Q: What does DFT-HSE06 give for boron subarsenide (B$_{6}$As)?
A: The calculated band-gap energy is 3.40 eV.
Measurements on it find a band gap of 3.47 eV (0 K, photoluminescence at 8-294 K).

Task: estimate the DFT-r2SCAN result for TaNi$_{2}$P (Pnma, #62).
Answer: calculated band-gap energy 0.00 eV